Computed values

With PET-MAD-S 1.6+D3(BJ) (machine-learned potential), we obtain for Zn7S5Se2 [I-4m2] a stiffness matrix element C44 of 45.63 GPa, a Poisson's ratio from the Hill-averaged bulk and shear moduli of 0.305, a longitudinal wave speed c<sub>L</sub> in a polycrystal of 5.066 km s⁻¹, a transverse elastic wave velocity in the polycrystal of 2.683 km s⁻¹ and a Debye temperature (elastic) of 328.2 K. Calculations on W [Im-3m] with RPBE yield a stiffness matrix element C44 of 142.4 GPa, a Poisson's ratio from the Hill-averaged bulk and shear moduli of 0.288, a longitudinal wave speed c<sub>L</sub> in a polycrystal of 5.114 km s⁻¹, a transverse elastic wave velocity in the polycrystal of 2.793 km s⁻¹ and a Debye temperature (elastic) of 365.6 K. Experimentally, it has a C44 of 160 GPa (bcc), a Poisson's ratio of 0.28 (bcc), a longitudinal speed of sound of 5183 m/s, a transverse speed of sound of 2.89 km/s (polycrystal, 295 K) and a Debye temperature of 383 K (compiled low-temperature limit). With PET-OMat-S (machine-learned potential), we obtain for MnIn2TiO6 [P-6m2] a stiffness matrix element C44 of 64.26 GPa. Calculations on Zr4HfO10 [R-3m] with SevenNet-l3i5 (machine-learned potential) yield a stiffness matrix element C44 of 140.7 GPa, a Poisson's ratio from the Hill-averaged bulk and shear moduli of 0.320, a longitudinal wave speed c<sub>L</sub> in a polycrystal of 7.264 km s⁻¹, a transverse elastic wave velocity in the polycrystal of 3.736 km s⁻¹ and a Debye temperature (elastic) of 555.4 K. Calculations on trigonal AlGaInP<sub>3</sub> [P3m1, trigonal] with PET-OMat-S (machine-learned potential) yield a stiffness matrix element C44 of 35.76 GPa. With DFT (PBEsol), we obtain for bcc Ta a stiffness matrix element C44 of 75.03 GPa, a Poisson's ratio from the Hill-averaged bulk and shear moduli of 0.355, a longitudinal wave speed c<sub>L</sub> in a polycrystal of 4.188 km s⁻¹, a transverse elastic wave velocity in the polycrystal of 1.983 km s⁻¹ and a Debye temperature (elastic) of 255.1 K. Experiment gives it a C44 of 82.3 GPa (single crystal, resonant ultrasound spectroscopy), a Poisson's ratio of 0.35 (bcc, soft annealed), a longitudinal speed of sound of 4100 m/s (bcc), a transverse speed of sound of 2.09 km/s (polycrystal) and a Debye temperature of 230 K (calorimetric, low temperature). Calculations on hexagonal GaScIn<sub>2</sub>O<sub>6</sub> [P-6m2, hexagonal] with MACE-MPA-0 (machine-learned potential) yield a stiffness matrix element C44 of 73.92 GPa, a Poisson's ratio from the Hill-averaged bulk and shear moduli of 0.317, a longitudinal wave speed c<sub>L</sub> in a polycrystal of 6.388 km s⁻¹, a transverse elastic wave velocity in the polycrystal of 3.309 km s⁻¹ and a Debye temperature (elastic) of 473.5 K. Calculations on AlP [P63mc] (on the lattice of AlAs) with CHGNet 0.3.0 (machine-learned potential) yield a stiffness matrix element C44 of 15.45 GPa, a Poisson's ratio from the Hill-averaged bulk and shear moduli of 0.177, a longitudinal wave speed c<sub>L</sub> in a polycrystal of 4.448 km s⁻¹, a transverse elastic wave velocity in the polycrystal of 2.787 km s⁻¹ and a Debye temperature (elastic) of 318.8 K. Experiment gives unstrained AlP (F-43m) a Debye temperature of 687 K (300 K). Calculations on rhombohedral GdB<sub>3</sub>C<sub>3</sub> [R3m, rhombohedral] with PET-OMat-S (machine-learned potential) yield a stiffness matrix element C44 of 54.16 GPa. With DFT (PBEsol), we obtain for AuZn3 [Pm-3m] a stiffness matrix element C44 of 25.47 GPa, a Poisson's ratio from the Hill-averaged bulk and shear moduli of 0.402, a longitudinal wave speed c<sub>L</sub> in a polycrystal of 3.676 km s⁻¹, a transverse elastic wave velocity in the polycrystal of 1.489 km s⁻¹ and a Debye temperature (elastic) of 205.3 K. Calculations on Cd2HgSe3 [P3m1] with DFT (PBEsol) (remark: doubtful) yield a stiffness matrix element C44 of 12.09 GPa, a Poisson's ratio from the Hill-averaged bulk and shear moduli of 0.379, a longitudinal wave speed c<sub>L</sub> in a polycrystal of 3.305 km s⁻¹, a transverse elastic wave velocity in the polycrystal of 1.458 km s⁻¹ and a Debye temperature (elastic) of 160.4 K. Calculations on rock-salt ZrC with rVV10 yield a stiffness matrix element C44 of 148.7 GPa, a Poisson's ratio from the Hill-averaged bulk and shear moduli of 0.207, a longitudinal wave speed c<sub>L</sub> in a polycrystal of 8.140 km s⁻¹, a transverse elastic wave velocity in the polycrystal of 4.949 km s⁻¹ and a Debye temperature (elastic) of 686.7 K. When ZrC (Fm-3m) is measured, the C44 is 159.3 GPa (cubic, single crystal, 298 K), the Poisson's ratio is 0.19 (298 K), the longitudinal speed of sound is 8.24 km/s (298 K) and the Debye temperature is 700 K (from elastic constants, per gram-atom basis, average or preferred value). With DFT (PBE), we obtain for Ag [Fm-3m] a stiffness matrix element C44 of 41.72 GPa. In the lab, it shows a C44 of 46.1 GPa (fcc, 298 K). With DFT (PBEsol), we obtain for CaF2-type Al<sub>2</sub>Pt a stiffness matrix element C44 of 46.70 GPa, a Poisson's ratio from the Hill-averaged bulk and shear moduli of 0.364, a longitudinal wave speed c<sub>L</sub> in a polycrystal of 4.921 km s⁻¹, a transverse elastic wave velocity in the polycrystal of 2.276 km s⁻¹ and a Debye temperature (elastic) of 296.4 K. With PET-OMat-S (machine-learned potential), we obtain for tetragonal NbHfN<sub>2</sub> [P4/mmm, tetragonal] (in the HfZrN<sub>2</sub> lattice) a stiffness matrix element C44 of 68.55 GPa, a Poisson's ratio from the Hill-averaged bulk and shear moduli of 0.303, a longitudinal wave speed c<sub>L</sub> in a polycrystal of 5.849 km s⁻¹, a transverse elastic wave velocity in the polycrystal of 3.110 km s⁻¹ and a Debye temperature (elastic) of 453.4 K. Calculations on CoPt3AgCd3 [P4mm] with PET-OMat-S (machine-learned potential) yield a stiffness matrix element C44 of 44.40 GPa.